DFT results

## FePtPd3Ni3 (space group Pmm2)
PBEsol results
volume per atom: 13 Å³/atom

## Pu4S3Se (space group Pm-3m)
SevenNet-l3i5 (machine-learned potential) results
volume per atom: 23 Å³/atom

## AlHfN7Nb5 (space group I4mm)
r²SCAN results
volume per atom: 11 Å³/atom

## BiSbSrZn (space group I4/mmm)
PET-OMat-S (machine-learned potential) results
volume per atom: 29 Å³/atom

## AsGa2In3P4 (space group I-4m2)
PBEsol results
volume per atom: 24 Å³/atom

## Bi2Se3 (space group C2/m), at 1 GPa
GFN1-xTB (tight binding) results
volume per atom: 24 Å³/atom
observed: Bi2Se3 (R-3m) at ambient pressure: volume = 28.38 Å³/atom (diffraction)

## Ba2Nb5O9 (space group P4/mmm), +2% biaxial strain in the (001) plane
PBEsol results
volume per atom: 13 Å³/atom
observed: unstrained Ba2Nb5O9 (P4/mmm): volume = 13.29 Å³/atom (diffraction)

## CsN2Sb (space group Fd-3m), at 4 GPa
PBEsol results
volume per atom: 21 Å³/atom